With r2SCAN+rVV10, we obtain for the (010) surface of Sc2S3 (C2/m) an E_surf of 0.7 J/m^2.
With r2SCAN+rVV10, we obtain for As2MgSe6Zr (P-3m1, No. 164) a ρ of 5.27 g/cc, an energy above the lowest-energy combination of other phases of 25 meV/atom and a cohesive energy of 3.83 eV atom⁻¹.
With r2SCAN+rVV10, we obtain for Hf3P4 (C2/m) an atomic volume of 18 Å3/atom.
With an optimally tuned hybrid (PBE-based), we obtain for orthorhombic dibismuth triselenide a tuned fraction of short-range exact exchange of 22.1 % and a spatial spread of the Wannier orbital on which the hybrid functional is tuned of 3.68 Å².
With r2SCAN+rVV10, we obtain for RhNbF8 (P-1) a ρ of 3.79 g/cc, an energy above the lowest-energy combination of other phases of 37 meV/atom and a cohesive energy of 4.68 eV atom⁻¹.
Calculations on aluminium diboride (P6/mmm, No. 191) (without spin polarization) with r²SCAN yield a ΔE_f of 0.0 eV atom⁻¹. Experiment gives AlB2 (P6/mmm) a formation enthalpy of -66.94 kJ/mol, or -0.2313 eV/atom (298 K).
With r²SCAN, we obtain for the (203) face of magnesium niobium nitride Mg2NbN3 (Cmcm, No. 63) (remark: may be polar) an E_surf of 1.7 J/m^2.
With HSE, we obtain for the radium actinium oxide RaAc2O4 (Fd-3m, No. 227) a calculated lowest direct bandgap of 3.83 eV, a ρ of 7.74 g/cc and an energy above the lowest-energy combination of other phases of 3 meV/atom.
With r²SCAN, we obtain for the calcium cobalt iron nitride Ca2CoFe2N3 (Cmm2, No. 35) a highest magnetic moment on any atom of 2.65 Bohr magnetons, a magnetisation μ_0M of 0.00 T, a magnitude of the spin polarization at the Fermi level of 0.00 % and an energetic preference for ferromagnetism over the lowest-lying alternative ordering of -165 meV per magnetic atom.
Calculations on silicon(II) oxide (R-3, No. 148) with r²SCAN yield a ρ of 2.46 g/cc, an energy above the lowest-energy combination of other phases of 177 meV/atom and a cohesive energy of 5.84 eV atom⁻¹. As measured, SiO (phase not stated) has a density of 2.15 g/cm³.
With r²SCAN, we obtain for eta-trimanganese dinitride a highest magnetic moment on any atom of 3.39 Bohr magnetons, a magnetisation μ_0M of 0.00 T, a magnitude of the spin polarization at the Fermi level of 0.00 % and an energetic preference for ferromagnetism over the lowest-lying alternative ordering of -263 meV per magnetic atom. Experiment gives Mn3N2 (I4/mmm) an ordered moment of 3.4 μB (for Mn, 11 K, neutron powder diffraction).
Calculations on Hf4Fe7Co intermetallic (P-62m, No. 189) with r²SCAN yield an atomic volume of 14 Å3/atom.